| compound | symmetry | system | method | remark | result | experiment |
|---|---|---|---|---|---|---|
| lanthanum iron scandium oxide La2FeScO6 | No. 148 | uniaxial [0001] strain of +3% | LDA (VWN) | - | net spin moment 0.50 μ_B/atom | - |
| In2AlBN4 | Pm | - | SevenNet-l3i5 (machine-learned potential) | - | V/N 11.8 Å³ per atom | - |
| Ge5SiN8 | R-3m | - | DFT (PBE) | doubtful: it includes the strain energy of another functional's geometry | E_form -0.07 eV atom⁻¹ | - |
| Mo4S5Se3 | No. 156 | - | PBE+D3(BJ) | - | computed lowest direct bandgap 0.817 eV | - |
| LaYTi2O6 | P4/mmm | at 6 GPa | DFT (LDA) | - | mean density of states in a window of roughly ±0.2 eV centred on EF 0.350 states/eV per atom | - |
| lutetium gallium aluminum oxide LuGa2AlO6 | No. 146 | - | AM05 | - | hole effective mass (harmonic mean over directions) 1.981 m_0 | - |
| tantalum indium sulfide TaInS2 | No. 187 | - | r2SCAN+SOC | - | mean density of states in a window of roughly ±0.2 eV centred on EF 0.302 states/eV per atom; average Fermi velocity 5.318 10⁵ m/s | - |
| β-Ge3N4 | P63/m | started as P63 | DFT (PBE) | - | crystallographic density Dx 5.054 g/cm3; mean nearest-neighbor separation 1.860 Å; length of lattice vector a 8.157 Å; cell parameter along the c axis 3.124 Å; shortest interatomic distance involving Ge 1.858 Å | a = 8.032 Å (powder diffraction); Ge3N4 (phase not stated): density = 5.2 g/cm³ |
| BaAl4 | I4/mmm | +1.5% biaxial strain in the (001) plane | PBE+D3 | without LO-TO splitting | highest optical phonon frequency at Γ 324 cm⁻¹ | - |
| AlBAs2 | No. 25 | - | DFT (LDA) | doubtful: the gap is so narrow that the bands may be inverted | conduction-band effective mass 0.41 m_0 | - |
| copper zinc oxide CuZn5O6 | No. 156 | - | DFT (PBEsol) | - | V/N 11.7 Å³ per atom | - |
| strontium vanadium manganese oxide Sr6VMn3O14 | No. 38 | - | DFT (r2SCAN) | - | highest spin moment of any atom 3.140 Bohr magnetons | - |
| magnesium indium aluminum oxide MgInAlO4 | No. 74 | biaxially strained by -1.5% in the (001) plane | DFT (PBEsol) | - | conduction-band effective mass 0.30 m_0 | - |
| Cd2SSe | No. 115 | uniaxial [100] strain of -2% | PET-OMat-S (machine-learned potential) | without LO-TO splitting | highest optical phonon frequency at Γ 241 cm⁻¹ | - |
| Al4AsSb3 | No. 160 | biaxially strained by +1% in the (0001) plane | DFT (PBEsol) | - | hole effective mass (harmonic mean over directions) 0.178 m_0; E_strain 2.033 meV atom⁻¹; mean in-plane stress σ∥ (positive = tensile) 1.169 GPa | - |
| Mn2FeTe3 | R32 | -2.25% biaxial strain in the (0001) plane, other dimensions held | DFT (r2SCAN) | - | computed E_gap 0.00 eV | - |
| SrCaAl2O6 | P4/mmm | - | DFT (PBE) | - | mean density of states in a window of roughly ±0.2 eV centred on EF 0.647 states/eV per atom | - |
| C15 NaAu2 | - | lattice fixed to that of Au2Bi | PET-MAD-S 1.6 (machine-learned potential) | - | polycrystalline shear modulus in the Voigt-Reuss-Hill approximation 20.03 GPa; Hill-averaged Young's modulus 53.69 GPa; elastic stiffness constant C11 73.29 GPa; elastic stiffness constant C12 47.51 GPa; elastic stiffness constant C44 26.91 GPa; isotropic Poisson ratio (VRH) 0.341 | - |
| YAu2 intermetallic | No. 139 | lattice fixed to that of ScAu2 | PET-OMat-S (machine-learned potential) | - | lowest optical phonon frequency at Γ (imaginary shown as negative) 103.6 cm⁻¹ | - |
| H4MnO2Br2 | No. 12 | uniaxial [010] strain of +1% | DFT (PBEsol) | not the ground state | highest spin moment of any atom 4.435 Bohr magnetons; E_strain 0.049 meV atom⁻¹; σ (uniaxial, tension positive) 0.211 GPa | - |
| magnesium gold bismuth antimonide Mg4AuBi2Sb3 | No. 6 | uniaxial [100] strain of -1.2% | DFT (PBE) | - | distance from Au to its farthest first-shell neighbor 2.774 Å; average lateral strain 0.319 % | - |
| Ti3WIrCu5 intermetallic | No. 38 | external pressure of 2 GPa | DFT (r2SCAN) | - | V/N 13.6 Å³ per atom | - |
| fluorite-type cobalt disilicide | - | biaxially strained by -0.8% in the (001) plane | rev-vdW-DF2 | without LO-TO splitting | highest optical phonon frequency at Γ 337 cm⁻¹ | - |
| hafnium nitride Hf3N2 | No. 160 | - | DFT (PBE) | - | crystallographic density Dx 13.38 g/cm3; mean nearest-neighbor separation 2.252 Å; length of lattice vector a 3.190 Å; cell parameter along the c axis 23.80 Å; d_avg (Hf site to first-shell neighbours) 2.271 Å | - |